Simulation summary

* LuZr₂Si₂ [P4/mbm]: r2SCAN volume 19.4 A^3/atom
* NaAgGeS3 [Cc]: HSEsol volume 23.2 A^3/atom
* Ca₂CrNbO₆ [P2₁/c]: r2SCAN+U volume 11.5 A^3/atom
* YbAl₂O₄Cl [P4/mmm]: r2SCAN volume 13.1 A^3/atom
* LiH₂PO₄·H₂O [P1]: r2SCAN+D4 volume 8.8 A^3/atom
* ReBe2 [P63/mmc]: PBE volume 9.8 A^3/atom
* TaTeSe [Pmma]: r2SCAN+D4 volume 25.2 A^3/atom
* strontium yttrium tantalate [Fm-3m]: r2SCANh volume 14.4 A^3/atom [measured: Sr2YTaO6 (P21/c): volume = 14.04 Å³/atom (293 K, diffraction)]
* Cs₃TaTe₄ [P-42₁c]: PBE volume 51.0 A^3/atom
* MnNi₃ [I4/mmm]: r2SCAN volume 11.2 A^3/atom [measured: MnNi3 (Pm-3m): volume = 11.60 Å³/atom (diffraction)]
* LiAlO2 [P63mc]: r2SCAN volume 8.1 A^3/atom [measured: LiAlO2 (P41212): volume = 10.52 Å³/atom (diffraction)]
* Pb₂GeSiO₆ [Pmn2₁]: r2SCAN volume 16.4 A^3/atom
* RbP₃O₈ [P1]: r2SCAN volume 18.5 A^3/atom
* CaMnTi2O6 [P42mc]: r2SCAN+U volume 10.8 A^3/atom
* VFeSb [F-43m]: r2SCAN volume 16.7 A^3/atom
* HfFeRu4Ge2 [P4/mmm]: r2SCAN+rVV10 volume 14.0 A^3/atom
* LiLu3O5 [Cmcm]: HSE06 volume 12.3 A^3/atom
* HoAu₂Si₂ [I4/mmm]: r2SCAN volume 18.2 A^3/atom
* VOF [P21/c]: r2SCAN+rVV10 volume 10.0 A^3/atom
* Cd4Zn [P-3m1]: r2SCAN volume 20.4 A^3/atom
* RbLuTe₂ [R-3m]: r2SCAN volume 36.3 A^3/atom
* Sr₂ScOsO₆ [I4/m]: r2SCAN volume 12.8 A^3/atom
* ThCH [C2/m], spin polarisation off: r2SCAN volume 14.9 A^3/atom
* Si₃O₄Br₂Cl₂ [I4₁]: r2SCAN volume 29.2 A^3/atom
* Y₂CoAl₄Si₂ [I4/mmm]: r2SCAN volume 17.9 A^3/atom
* Sr₂MnO₃F [P4/nmm]: r2SCAN+rVV10 volume 13.6 A^3/atom
* Fe₂O(PO₄) [P4₁22]: r2SCAN+U volume 11.3 A^3/atom [measured: Fe2O(PO4) (I41/amd): volume = 11.13 Å³/atom (17 K, diffraction)]
* caesium hexafluorotantalate [Fm-3m]: r2SCAN volume 29.9 A^3/atom
* Li₂Be₅H₁₂ [I-4]: PBE volume 8.6 A^3/atom
* TiVSb [P4/nmm]: r2SCAN volume 17.8 A^3/atom
* PtTe [R-3m]: r2SCAN+D4 volume 23.0 A^3/atom [measured: volume = 22.65 Å³/atom (diffraction)]
* barium selenite [P2₁/m]: PBE volume 18.2 A^3/atom